Computed values

Formula & Symmetry & System & Theory & Remark & Result & observed \\
\hline
Nb3Zn & Pmm2 & - & DFT (PBEsol) & - & volumetric mass density 8.481 g/cm³; avg. NN distance rNN 2.652 Å; unit cell dimension a 2.652 Å; unit-cell parameter b 4.786 Å; length of lattice vector c 5.308 Å; mean bond length between the Nb site and its 12 nearest neighbours 2.891 Å & - \\
ordered Ge0.25Si0.75 & Fmm2 & +1% biaxial strain parallel to (100) & Tersoff (force field) & - & ΔE vs. the undeformed cell 2.228 meV/atom; mean biaxial stress (tension positive) 1.600 GPa & - \\
Co2GeNi2Si3 & Pm & - & DFT (PBEsol) & - & E_form -0.6 eV per atom & - \\
Au6Cs4S5 & P31m & - & DFT (PBEsol) & - & computed min. direct gap 2.229 eV & - \\
CrBiMoSb3 & Pm & -2.4% uniaxial strain along [100] & MACE-MPA-0 (machine-learned potential) & - & ΔE vs. the undeformed cell 3.227 meV/atom; uniaxial tensile stress (negative in compression) -1.720 GPa & - \\
beta-cesium tin iodide & - & - & DFT (r2SCAN) & - & unit cell dimension a 8.672 Å; length of lattice vector c 6.336 Å; volumetric mass density 4.407 g/cm³; avg. NN distance rNN 3.311 Å & a = 8.718, c = 6.191 Å (tetragonal perovskite, 350 K) \\
MgV2O6 (magnesium metavanadate) & C2/m & at 10 GPa & DFT (PBE) & - & unit cell dimension a 9.131 Å; unit-cell parameter b 3.271 Å; length of lattice vector c 7.031 Å; volumetric mass density 3.532 g/cm³; avg. NN distance rNN 1.728 Å; shortest V nearest-neighbour distance 1.633 Å & - \\
BiInSb4Te9 & - & sheet, under an in-plane biaxial strain of +1.6% & DFT (PBEsol) & doubtful & E_vac − E_VBM 5.1 eV & - \\
ordered In0.5Ga0.5N & P3m1 & at 6 GPa & HSE06@PBE & - & computed min. direct gap 1.534 eV & In0.5Ga0.5N (alloy, wurtzite, P63mc): band gap 1.75 eV (film, 295 K, optical absorption) \\
PdMnSi & P-62m & - & DFT (PBEsol) & - & magnetic moment per atom 0.9 μ_B/atom & - \\
InN4ScY2 & Pmmm & [100]–[010] shear strain: +2.25% & TPSS & - & computed band gap 0.6 eV & - \\
ordered W0.5Mo0.5O3 & P21 & - & DFT (PBE) & doubtful & effective mass of electrons 0.52 mₑ & - \\
Al2TaSbO8 & Cm & - & DFT (PBEsol) & - & mean bond length between the Sb site and its 6 nearest neighbours 1.997 Å & - \\
CrF6KRb & P63mc & - & PBE+U & - & E_form -3.0 eV per atom & - \\
CuGa5Se8 & F-43m & - & DFT (r2SCAN) & without LO-TO splitting & highest-frequency Γ mode without LO–TO splitting 249 cm^-1 & - \\
CGeSnTa & P3m1 & at 12 GPa & DFT (PBEsol) & - & average DOS within approximately ±0.2 eV of the Fermi level 0.632 states/eV per atom & - \\
CuIn & R-3m & at 5 GPa & DFT (LDA) & - & average DOS within approximately ±0.2 eV of the Fermi level 0.337 states/eV per atom; Fermi velocity averaged over the Fermi surface 12.27 10⁵ m/s & - \\
ordered Ga0.75Al0.25As & Pmm2 & - & MS2 & - & harmonic average of the effective mass of holes over crystal directions 0.164 mₑ & - \\
CoGa2Mn & Fm-3m & - & MACE-MPA-0 (machine-learned potential) & - & atomic volume 13 Å3/atom & volume 12.47 Å³/atom (diffraction) \\
ZrTi7N8 & C2/m & +1% biaxial strain in the (001) plane, other dimensions held & DFT (PBEsol) & - & avg. NN distance rNN 2.102 Å; shortest Zr nearest-neighbour distance 2.197 Å; first-shell Zr bond distance (max.) 2.200 Å & - \\
Co3NiSi4 & R3 & +1.5% biaxial strain parallel to (0001) & DFT (PBEsol) & - & atomic volume 11 Å3/atom & - \\
B2HfTa & P4/mmm & - & DFT (r2SCAN) & - & volumetric mass density 12.26 g/cm³; avg. NN distance rNN 2.344 Å; unit cell dimension a 3.318 Å; length of lattice vector c 4.688 Å; mean bond length between the B site and its 6 nearest neighbours 2.345 Å & - \\
Ti2AlN & P63/mmc & -1% biaxial strain in the (10-10) plane & DFT (PBEsol) & - & length of lattice vector c 13.39 Å; volumetric mass density 4.475 g/cm³; avg. NN distance rNN 2.236 Å; shortest N nearest-neighbour distance 2.052 Å; first-shell N bond distance (max.) 2.064 Å; relative change in the (10-10) interplanar spacing 0.529 % & unstrained Ti2AlN (H phase, P63/mmc): density 4.31 g/cm³ (298 K, from X-ray lattice parameters); unstrained Ti2AlN (P63/mmc): a = 2.999, c = 13.65 Å \\
CaO6Ru2Sr & I-42m & [110] axis strained uniaxially by -1.5% & PET-OMat-S (machine-learned potential) & - & ΔE vs. the undeformed cell 2.177 meV/atom; uniaxial tensile stress (negative in compression) -3.819 GPa & - \\
CuGe2SrZn & I-4m2 & +0.75% biaxial strain parallel to (001) & DFT (PBE) & - & computed band gap 0.0 eV & - \\
ordered Sn0.5Si0.5O2 & P2 & +2% equibiaxial strain in (001), other strain components zero & DFT (PBE) & - & ΔE vs. the undeformed cell 2.435 meV/atom; mean biaxial stress (tension positive) 1.194 GPa & - \\
Ge5SSe2Te2 & Cm & -1.5% biaxial strain in the (001) plane & DFT (PBEsol) & - & ΔE vs. the undeformed cell 2.907 meV/atom; mean biaxial stress (tension positive) -1.260 GPa & - \\
In2O (indium suboxide) & Pn-3m & - & DFT (r2SCAN) & - & atomic volume 21 Å3/atom & - \\
Ge2SSe & P21/m & -2.4% uniaxial strain along [100] & HSE06@PBE & - & computed min. direct gap 1.423 eV & unstrained Ge2SSe (alloy, Pnma): smallest direct gap 1.38 eV (polarised absorption and photoreflectance) \\
AsB3O6 & C2 & +1% uniaxial strain along [001] & DFT (r2SCAN) & - & harmonic average of the effective mass of holes over crystal directions 3.387 mₑ; ΔE vs. the undeformed cell 0.379 meV/atom; uniaxial tensile stress (negative in compression) 1.676 GPa & - \\
ordered Sn0.875Si0.125 & P3m1 & - & DFT (PBE) & - & volumetric mass density 5.172 g/cm³; avg. NN distance rNN 2.778 Å; unit cell dimension a 4.596 Å; length of lattice vector c 15.08 Å; mean bond length between the Sn site and its 4 nearest neighbours 2.834 Å & - \\
As2In3P & C222 & - & PBE0 & - & computed band gap 1.3 eV & As2In3P (alloy, F-43m): band gap 0.7 eV (0 K, transmission edge and photoluminescence) \\